Calculated properties

SrAgSi (space group No. 194); DFT (r2SCAN); calculated density 4.898 g/cm^3; average nearest-neighbor distance 2.808 angstrom; a-axis lattice constant 4.334 angstrom; c 9.317 angstrom; avg. NN distance at the Ag site (3 neighbors) 2.502 angstrom
BaZrSiO5 (space group No. 15); hybrid DFT (HSE06); atomic volume 14 Å³ per atom
IrCo4 (space group No. 166); PBEsol+DMFT; computed electronic band gap 0.0 eV
Co5Ni (space group No. 123); hybrid DFT (HSE06) (remark: doubtful: the run may have ended in a false, metastable or unconverged electronic or spin state; without LO-TO splitting); highest optical phonon frequency at Γ 305 1/cm
Co2FeAl (space group No. 225), -2.4% uniaxial strain along [001]; DFT (r2SCAN); density of states within about 0.2 eV of the Fermi energy 0.274 states/eV per atom; mean Fermi velocity ⟨vF⟩ 6.105 10⁵ m/s; near-EF spin polarization 36.16 %; largest atomic spin magnetic moment 2.938 Bohr magnetons; strain energy 4.043 meV per atom; uniaxial stress σ (positive in tension) -5.189 GPa; vs lab value: CoFe0.5Al0.5 (Pm-3m): ordered moment 2.68 μB (film, 10 nm, for Fe, 300 K, XMCD sum rules)
Sr4SbBiO (space group I4mm); PBEsol+D3; E_form -1.7 eV atom⁻¹
GeSi5 (space group Imm2); hybrid DFT (HSE06); computed electronic band gap 1.1 eV
WTiSiC3 (space group No. 156); r2SCAN+SOC; density of states within about 0.2 eV of the Fermi energy 0.360 states/eV per atom
Sb2S3 (space group P21/c), -0.8% biaxial strain in the (010) plane; rVV10; atomic volume 26 Å³ per atom; vs lab value: unstrained Sb2S3 (Pnma): volume 24.41 Å³/atom (diffraction)
antifluorite Li2O, +0.5% uniaxial strain along [001]; rigid-ion Morse (force field); strain energy 0.070 meV per atom; uniaxial stress σ (positive in tension) 0.549 GPa
alpha-SnS (space group No. 62), -2% biaxial strain in the (100) plane; hybrid DFT (HSE06); computed electronic band gap 1.1 eV; vs lab value: unstrained SnS (Pnma): band gap 1.1 eV
Sc3ZnAl2 (space group No. 123); HSEsol; compression modulus 86 GPa
Heusler ScCu2In (space group Fm-3m); WC; density of states within about 0.2 eV of the Fermi energy 0.373 states/eV per atom; mean Fermi velocity ⟨vF⟩ 6.063 10⁵ m/s
HfNiBi (space group No. 216), +3% biaxial strain in the (110) plane; DFT (PBEsol); wavenumber of the lowest-lying optical phonon at the Brillouin zone centre (negative if imaginary) 117.1 1/cm
Ti2TaMo3 (space group No. 65); OFR2; density of states within about 0.2 eV of the Fermi energy 1.499 states/eV per atom
Pd3In2 (space group No. 164); MACE-MPA-0 (machine-learned potential); elastic stiffness coefficient c11 96.73 GPa; elastic stiffness coefficient c12 105.9 GPa; elastic stiffness coefficient c13 50.10 GPa; elastic stiffness coefficient c33 162.7 GPa; elastic stiffness coefficient c44 16.33 GPa
ordered Sn0.125Ge0.125Si0.75 (space group No. 8); HISS; atomic volume 22 Å³ per atom
ScIrGa5 (space group P4/mmm); MS1; density of states within about 0.2 eV of the Fermi energy 0.291 states/eV per atom
Y2CuSn (space group No. 123); hybrid DFT (HSE06); computed electronic band gap 0.0 eV
InGa5P6 (space group No. 156); PET-OMat-S+D3(BJ) (machine-learned potential); elastic stiffness coefficient c44 35.71 GPa; ν (Hill average) 0.266; calculated Vickers hardness (empirical relation) 6.495 GPa; longitudinal sound speed in the polycrystalline material 5.621 km s⁻¹; polycrystalline transverse sound velocity 3.176 km s⁻¹; Debye temperature from elastic constants 380.8 K
Ca3MgAsSe2Cl (space group No. 71); DFT (PBEsol); longitudinal sound speed in the polycrystalline material 5.021 km s⁻¹; polycrystalline transverse sound velocity 2.945 km s⁻¹; Debye temperature from elastic constants 336.9 K
GaAlTeS (space group P3m1); optB88-vdW; atomic volume 27 Å³ per atom
gamma-InSe, -1.2% biaxial strain in the (0001) plane; r2SCAN+D3(BJ); computed electronic band gap 1.1 eV; vs lab value: unstrained InSe (γ, R3m): band gap 1.25 eV (single crystal, 298 K, PL peak energy, exfoliated multilayer flake about 20 nm thick, photoluminescence)
Co6Zn3SnPb2 (space group No. 71); MACE-MPA-0 (machine-learned potential); Voigt–Reuss–Hill shear modulus 45.59 GPa; polycrystalline Young's modulus (Hill) 122.6 GPa; ω_max(Γ) of the simulation cell 210.1 1/cm; mixing energy relative to Co2ZnSn and Co2ZnPb in the Fm-3m structure -0.421 meV per atom; ν (Hill average) 0.344; longitudinal sound speed in the polycrystalline material 4.244 km s⁻¹
BaCd4La (space group No. 216); DFT (r2SCAN); resistivity ρ at 300 K 46 μΩ cm
Sn3S2Se2Te2 (space group P3m1); r2SCAN+rVV10; calculated density 5.657 g/cm^3; average nearest-neighbor distance 2.724 angstrom; a-axis lattice constant 3.857 angstrom; c 18.99 angstrom; average distance from the Sn site to the atoms in its nearest-neighbour shell 2.725 angstrom
MgSi (space group No. 62); DFT (PBEsol); density of states within about 0.4 eV of the Fermi energy 0.298 states/eV per atom; Voigt–Reuss–Hill shear modulus 29.77 GPa; polycrystalline Young's modulus (Hill) 77.40 GPa; ν (Hill average) 0.300; longitudinal sound speed in the polycrystalline material 6.691 km s⁻¹; polycrystalline transverse sound velocity 3.575 km s⁻¹
ordered In1.5Al1.5NSb2 (space group No. 156); DFT (r2SCAN); atomic volume 25 Å³ per atom
monoclinic BaBiO3 (space group C2/m); hybrid DFT (HSE06); computed direct gap Eg,dir 1.778 eV
Li2ThGeSe4 (space group No. 10), on the lattice of Li2ThSnSe4; DFT (PBEsol); wavenumber of the lowest-lying optical phonon at the Brillouin zone centre (negative if imaginary) -62.87 1/cm; mean high-frequency relative permittivity 9.146; orientationally averaged refractive index in the long-wavelength limit 3.024
Mg3ZnO (space group No. 221); SevenNet-0 (machine-learned potential); Voigt–Reuss–Hill shear modulus 54.28 GPa; polycrystalline Young's modulus (Hill) 125.5 GPa; elastic stiffness coefficient c11 159.3 GPa; elastic stiffness coefficient c12 11.63 GPa; elastic stiffness coefficient c44 44.10 GPa; ν (Hill average) 0.156
YSi2 (space group No. 191); SOGGA; wavenumber of the lowest-lying optical phonon at the Brillouin zone centre (negative if imaginary) 149.2 1/cm